Q: What does r²SCAN give for Al2GaB2N5 (R3m, no. 160) (-2.25% biaxial strain in the (0001) plane) (remark: without LO-TO splitting)?
A: The maximum zone-center phonon frequency (no LO-TO splitting) is 1213 cm-1.

Task: estimate the PBEsol result for GaInBP3 (P63mc, no. 186) (-1% biaxial strain in the (0001) plane) (remark: without LO-TO splitting).
Answer: maximum zone-center phonon frequency (no LO-TO splitting) 681 cm-1

Q: What does GFN1-xTB (tight binding) give for AlB4P3As2 (R3m) (at 3 GPa) (remark: without LO-TO splitting)?
A: The maximum zone-center phonon frequency (no LO-TO splitting) is 738 cm-1.

Q: What does PBEsol give for B2 CoZr (remark: not the ground state; without LO-TO splitting)?
A: The maximum zone-center phonon frequency (no LO-TO splitting) is 184 cm-1.

Task: estimate the r²SCAN result for SrInGaSnO6 (R3) (on the lattice of SrAlInSnO6) (remark: without LO-TO splitting).
Answer: maximum zone-center phonon frequency (no LO-TO splitting) 702 cm-1

Task: estimate the SevenNet-0 (machine-learned potential) result for Ni2ScYMg (I-4m2, no. 119) (remark: without LO-TO splitting).
Answer: maximum zone-center phonon frequency (no LO-TO splitting) 281 cm-1

Q: What does SevenNet-l3i5+D3(BJ) (machine-learned potential) give for 2H-WSe2 (remark: without LO-TO splitting)?
A: The maximum zone-center phonon frequency (no LO-TO splitting) is 311 cm-1.
As measured, WSe2 (P63/mmc) has a highest zone-centre phonon of 310 cm⁻¹ (resonant Raman scattering).

Task: estimate the PBEsol result for Ir3In2Al (P4/mmm) (remark: without LO-TO splitting).
Answer: maximum zone-center phonon frequency (no LO-TO splitting) 364 cm-1

Task: estimate the r2SCAN+D3(BJ) result for Sr2SCl2 (P-3m1, no. 164) (on the lattice of Ca2SCl2) (remark: without LO-TO splitting).
Answer: maximum zone-center phonon frequency (no LO-TO splitting) 282 cm-1

Q: What does PET-OMAD-S (machine-learned potential) give for Ir4NiSi2 (R-3m) (remark: without LO-TO splitting)?
A: The maximum zone-center phonon frequency (no LO-TO splitting) is 349 cm-1.

Q: What does PBEsol give for VW2TaP4 (C2, no. 5) (remark: without LO-TO splitting)?
A: The maximum zone-center phonon frequency (no LO-TO splitting) is 432 cm-1.

Task: estimate the MACE-MPA-0 (machine-learned potential) result for Ga2AgAu2Sc (P-3m1, no. 164) (remark: without LO-TO splitting).
Answer: maximum zone-center phonon frequency (no LO-TO splitting) 187 cm-1

Task: estimate the HSE06 result for CaSrBa2S4 (P2/m, no. 10) (+2.25% uniaxial strain along [100], other dimensions held) (remark: without LO-TO splitting).
Answer: maximum zone-center phonon frequency (no LO-TO splitting) 245 cm-1

Task: estimate the HSE06 result for RuMo2 (P-3m1, no. 164) (remark: without LO-TO splitting).
Answer: maximum zone-center phonon frequency (no LO-TO splitting) 235 cm-1

Task: estimate the r²SCAN result for Mo2BaK2O8 (R-3m, no. 166) (+2% uniaxial strain along [1-100], other dimensions held) (remark: without LO-TO splitting).
Answer: maximum zone-center phonon frequency (no LO-TO splitting) 917 cm-1

Q: What does HSE06 give for Ga5PAs4 (I-4m2, no. 119) (-1.6% biaxial strain in the (001) plane) (remark: without LO-TO splitting)?
A: The maximum zone-center phonon frequency (no LO-TO splitting) is 371 cm-1.